Calculated properties

formula	symmetry	system	functional	result	experimental value
Cs2I6Se	Fm-3m	-	r²SCAN+rVV10	computed bandgap 0.84 eV	-
B2SeS	R3m	-	DFT-HSE06	computed bandgap 2.79 eV	-
H6MgSr2	P-3m1	-	r²SCAN+rVV10	CBM effective mass 0.43 m_0	-
BaH3Pd	Pm-3m	-	DFT-r2SCAN	volume 12.5 Å3/atom	-
Cs2Te2	Immm	-	DFT-HSE06	computed bandgap 1.55 eV	-
stibnite (Sb2S3)	Pnma	-	r²SCAN+rVV10	volume 26.2 Å3/atom	volume = 24.25 Å³/atom (173 K, diffraction)
Al4Bi2O9	Pbam	temperature: 300, bands: hse06, carriers: holes, doping: 19	derived from HSE06 and from r²SCAN's bands fitted to HSE06's (with spin-orbit coupling)	bandgap calculated with spin–orbit coupling (SOC) 3.90 eV	-
LiCd2Ga	Fm-3m	-	DFT-r2SCAN	net magnetic moment μ 0.00 μB/atom	-